Simulation summary

Formula, Symmetry, System, experimental value, Theory, Remark, Result
RhCo3Al4, No. 123, +0.75% [001] uniaxial strain, -, r2SCAN meta-GGA, -, "near-Fermi-level density of states (DOS, window half-width ≈ 0.2 eV) 0.445 states/eV per atom; strain energy E_s 0.499 meV/atom; tension-positive uniaxial stress 2.059 GPa"
Rb2SnCl4, No. 12, -, -, WC, -, volume per atom 31 Å3/atom
LaSiO, No. 12, -, -, HSE06 hybrid DFT, -, theoretical energy band gap 1.0 eV
Ti2RuNi2Si5, P4mm, -, -, r2SCAN meta-GGA, -, volume per atom 13 Å3/atom
MgTi3Ru4, No. 166, biaxially strained by -1% in the (0001) plane, -, r²SCAN+SOC, -, volume per atom 14 Å3/atom
RbLiMoO4, P31c, -, -, HSE06+BSE, -, E_b (lowest direct exciton) 3.190 eV; first bright exciton energy E_X 4.196 eV; real part of the complex refractive index at 589 nm with excitonic effects 1.720
L12 Pt3Ag, -, -0.5% [110] uniaxial strain, unstrained Pt3Ag (Pm-3m): volume 14.83 Å³/atom (diffraction), EAM (force field), -, volume per atom 15 Å3/atom
Ta3TiMn8W4, No. 221, -, -, HSE06 hybrid DFT, -, "near-Fermi-level density of states (DOS, window half-width ≈ 0.4 eV) 0.312 states/eV per atom"
BaTaO3, No. 221, -, -, DFT-LDA, -, Poisson's ratio (Hill) 0.286; polycrystalline longitudinal elastic wave velocity v_l 6.206 km s⁻¹; aggregate shear-wave velocity V_S 3.398 km s⁻¹; Debye temperature from elastic constants 476.6 K
Ge2CdS2Te, No. 164, -, -, DFT (PBEsol), -, conduction-band effective mass 0.16 m0
BaPbTeO6, No. 149, -, -, HSE06 hybrid DFT, -, theoretical energy band gap 3.5 eV
ZrMoSi, No. 139, -, -, r2SCAN meta-GGA, -, volume per atom 17 Å3/atom
HfSi6C7, No. 44, -, -, PET-OMat-S (machine-learned potential), without LO-TO splitting, highest phonon wavenumber at q = 0 (without LO–TO splitting) 872 1/cm
In2VAsO8, No. 82, -, -, CHGNet 0.3.0 (machine-learned potential), without LO-TO splitting, highest phonon wavenumber at q = 0 (without LO–TO splitting) 724 1/cm
Fe3Ir8, No. 12, -, -, HSE06 hybrid DFT, -, net spin moment 1.0 μB per atom
Zr2Ta2C3, No. 12, under an applied pressure of 4.5 GPa, -, DFT (PBEsol), -, "near-Fermi-level density of states (DOS, window half-width ≈ 0.2 eV) 0.284 states/eV per atom"
Ti2CoAu, No. 123, -, -, optB88-vdW, -, net spin moment 0.2 μB per atom
SrGaTaSe5, C2/c, -, -, HSE06 hybrid DFT, -, theoretical energy band gap 0.3 eV
C4HClN2S2, No. 14, under an applied pressure of 0.5 GPa, "C4HClN2S2 (P21/c) at ambient pressure: volume 16.40 Å³/atom (100 K, diffraction)", vdW-DF2, -, volume per atom 16 Å3/atom
GdCoPbSi2, No. 39, under an applied pressure of 10 GPa, -, r2SCAN meta-GGA, -, "near-Fermi-level density of states (DOS, window half-width ≈ 0.2 eV) 0.354 states/eV per atom; spin polarization around the Fermi energy -0.07 %; maximum site-projected spin moment 6.785 Bohr magnetons"
Cu3BiSe4, I-42m, -, -, vdW-DF-cx, doubtful: it includes the strain energy of another functional's geometry, E_form -0.1 eV/atom
LaSeH, P-6m2, -, -, WC, -, E_form -1.6 eV/atom
NiCN2, No. 194, -, -, r²SCAN+rVV10, not the ground state; doubtful, "near-Fermi-level density of states (DOS, window half-width ≈ 0.2 eV) 0.339 states/eV per atom"
TiZr2CrN4, No. 160, -, -, HSE06 hybrid DFT, -, "near-Fermi-level density of states (DOS, window half-width ≈ 0.2 eV) 0.203 states/eV per atom; spin polarization around the Fermi energy -23.77 %; maximum site-projected spin moment 2.533 Bohr magnetons"
TiW3Co8, No. 115, -, -, SevenNet-l3i5 (machine-learned potential), -, volume per atom 12 Å3/atom
ordered In0.8Al0.2P0.4Sb0.6, No. 5, shear strain of +5.4% between the [001] and [010] directions, -, r2SCAN meta-GGA, -, hole effective mass (harmonic mean over directions) 0.142 m0; strain energy E_s 10.14 meV/atom; σ_shear 2.020 GPa
BaPbCl, R-3m, -, -, SevenNet-0+D3(BJ) (machine-learned potential), -, elastic constant C44 10.74 GPa; Poisson's ratio (Hill) 0.373
W3Mo4, No. 42, under an applied pressure of 2 GPa, -, r2SCAN meta-GGA, -, a-axis lattice constant 3.155 Å; lattice parameter b 4.467 Å; unit cell dimension c 31.22 Å; crystal density 14.12 g/cc; average nearest-neighbour interatomic distance 2.729 Å; min. Mo–1NN distance 2.722 Å
CuS2, R-3m, -, "CuS2 (P21): volume 15.46 Å³/atom (293 K, diffraction)", r²SCAN+rVV10, -, volume per atom 16 Å3/atom
Au2InBi, No. 123, -2.25% [100] uniaxial strain, -, r2SCAN meta-GGA, -, "near-Fermi-level density of states (DOS, window half-width ≈ 0.2 eV) 0.419 states/eV per atom; strain energy E_s 0.248 meV/atom; tension-positive uniaxial stress 0.035 GPa"
Ru7Pt, No. 187, -, -, DFT-LDA, -, "near-Fermi-level density of states (DOS, window half-width ≈ 0.2 eV) 0.865 states/eV per atom"
MgMnRu4Ga2, No. 123, "P4/mmm ordering, 100% unlike pairs", -, r2SCAN meta-GGA, -, "near-Fermi-level density of states (DOS, window half-width ≈ 0.4 eV) 0.713 states/eV per atom; spin polarization around the Fermi energy 26.43 %; maximum site-projected spin moment 3.047 Bohr magnetons"